Simulation summary

Calculations on α-niobium dioxide with PET-OMat-S (machine-learned potential) yield a shear modulus (Hill average) of 91.84 GPa, a Young's modulus (Hill average) of 241.6 GPa, an elastic constant C11 of 429.2 GPa, an elastic constant C12 of 68.87 GPa, an elastic constant C13 of 157.6 GPa and an elastic constant C33 of 337.9 GPa. Experiment gives it a shear modulus of 97.7 GPa (tetragonal, 298 K, Hill average from single-crystal constants, ultrasonic pulse), a C11 of 433 GPa (295 K, ultrasonic velocities), a C12 of 93 GPa (295 K, ultrasonic velocities), a C13 of 171 GPa (low-temperature phase (distorted rutile), single crystal, low temperature) and a C33 of 388 GPa (295 K, ultrasonic velocities).
Calculations on CdClI [P-1] with MACE-MPA-0+D3(BJ) (machine-learned potential) yield a volume of 30.3 Å³ per atom.
With r2SCAN, we obtain for KLa2MnO5 [Immm] (spins parallel) a density of states within about 0.4 eV of the Fermi level of 0.179 states/eV per atom, a spin polarisation near the Fermi level of 100 % and a largest spin moment on one atom of 3.368 μB.
With PET-OMAD-S (machine-learned potential), we obtain for Ge2SSe [P4/mmm] an elastic constant C44 of 18.53 GPa, a Poisson's ratio (Hill average) of 0.273, a longitudinal speed of sound in a polycrystal of 4.608 km/s, a transverse speed of sound in a polycrystal of 2.574 km/s and an elastic Debye temperature of 312.8 K.
Calculations on RuNi2Pt2Pd [P4/mmm] with HSEsol yield a theoretical band gap of 0.00 eV.
Calculations on Cs2TeCl2Br4 [I4/mmm] with PET-OMat-S+D3(BJ) (machine-learned potential) yield an elastic constant C44 of 8.30 GPa, a Poisson's ratio (Hill average) of 0.260, a longitudinal speed of sound in a polycrystal of 2.305 km/s, a transverse speed of sound in a polycrystal of 1.314 km/s and an elastic Debye temperature of 132.3 K.
With SCAN+rVV10, we obtain for ZrSe2O6 [P-3m1] a theoretical band gap of 4.37 eV.
With HSE06, we obtain for RbTl3I4 (rubidium thallium iodide) [Cmmm] a theoretical band gap of 3.15 eV.